Calculated properties

PET-OMat-S (machine-learned potential) gives ZnCdS$_2$ (space group P3m1) (under uniaxial strain of -1.2% in the [0001] direction) a volume per atom of 23.0 Å3/atom.

DFT (PBEsol) predicts that Mg3Hg3Se2Te4 (space group P3m1) (remark: doubtful: the gap is so narrow that the bands may be crossed or inverted) has a calculated VBM–CBM gap of 0.12 eV.

PET-OMat-S (machine-learned potential) predicts that Ni$_2$PtMn (space group Cmmm) (remark: not the ground state) has a volume per atom of 12.8 Å3/atom.

DFT (PBEsol) gives NiAs-type TiS (biaxial ε$_∥$ = +2.25%, (0001) plane) a volume per atom of 14.7 Å3/atom. In the lab, unstrained TiS (P63/mmc) shows a volume of 15.18 Å³/atom (diffraction).

DFT (PBE) gives CdZnSe2 (space group P-4m2) a softest optical mode frequency at q = 0 (negative if unstable) of 51.29 cm⁻¹.

HSEsol gives γ-CuBr (space group F$\bar{4}$3m) (biaxial ε$_∥$ = +1%, (111) plane) a calculated direct gap E$_g$,dir of 1.995 eV. Experiment gives unstrained CuBr (cubic, F-43m) a band gap of 2.94 eV (300 K, direct).

r2SCAN meta-GGA predicts that In$_2$BAs$_3$ (space group P3m1) has a density of states within about 0.2 eV of the Fermi energy of 0.045 states/eV per atom.

DFT (PBE) gives Mn (space group Im$\bar{3}$m) (remark: not the ground state) a volume per atom of 11.0 Å3/atom. As measured, Mn (I-43m) has a volume of 12.21 Å³/atom (298 K, diffraction).

HSE06+D3(BJ) gives Zn2PbN2 (space group P-3m1, No. 164) a calculated VBM–CBM gap of 0.19 eV.

HSE06 hybrid DFT gives a sheet of Al2SeS (on the lattice of Ga2SeS) a calculated VBM–CBM gap of 2.82 eV.

DFT (PBEsol) gives CdCaAg$_4$La$_2$ (space group P4/mmm) a volume per atom of 23.7 Å3/atom.

DFT-LDA predicts that Mg$_3$HgS$_2$Se$_2$ (space group Pmm2) (remark: doubtful) has an orientationally averaged effective hole mass (harmonic average) of 0.479 m₀.